1. Cd2Hg2S2TeSe in Pm: MACE-MPA-0+D3(BJ) (machine-learned potential) volume 28.9 Å³/atom
2. NbMoS2Se2 in P-6m2: GFN1-xTB (tight binding) (remark: doubtful: it relaxed to a cell whose proportions differ from the given one's by over 8%) volume 17.6 Å³/atom
3. Sr2TiRuO6 in P4/mmm, -0.75% (001) biaxial strain: PET-OMAD-S (machine-learned potential) volume 11.7 Å³/atom
4. In2AlGaO6 in Cm: PBE volume 12.2 Å³/atom
5. Dy2CoGeSi3 in Cmcm: PBE volume 18.9 Å³/atom
6. TiGeO4 in P-421m: rigid-ion Morse (force field) volume 9.9 Å³/atom
7. Ga2AlAs3 in Cm: GFN1-xTB (tight binding) volume 23.2 Å³/atom
8. Ga2Al3P2As3 in Imm2: revPBE+D3(BJ) volume 21.3 Å³/atom
9. Li4CuAsF3 in P6/mmm, ε_[0001] = +2.25%, uniaxial: PET-OMat-S (machine-learned potential) volume 13.4 Å³/atom
10. ordered Sn0.1Si0.4Ge0.5 in I-4m2: PET-OMat-S (machine-learned potential) volume 23.4 Å³/atom
11. AgIn4AuSn4 in C2, +1.6% biaxial strain in the (010) plane: PET-OMat-S (machine-learned potential) volume 26.3 Å³/atom
12. ordered TaAs0.5P0.5 in P-6m2, ε_[11-20] = +2%, uniaxial: PBEsol volume 16.4 Å³/atom
13. GaInAsSb in R3m, ε_[0001] = +3%, uniaxial: SevenNet-0 (machine-learned potential) volume 30.2 Å³/atom
14. alpha-Si3N4 in P31c, -3.6% biaxial strain in the (0001) plane: SevenNet-0 (machine-learned potential) volume 10.2 Å³/atom; vs experimental value: unstrained Si3N4 (P31c): volume = 10.49 Å³/atom (diffraction)
15. SrHfSb6 in Cm: PBE volume 29.1 Å³/atom
16. In3GaN2As2 in P-4m2, +1% (100) biaxial strain: MACE-MPA-0 (machine-learned potential) volume 20.7 Å³/atom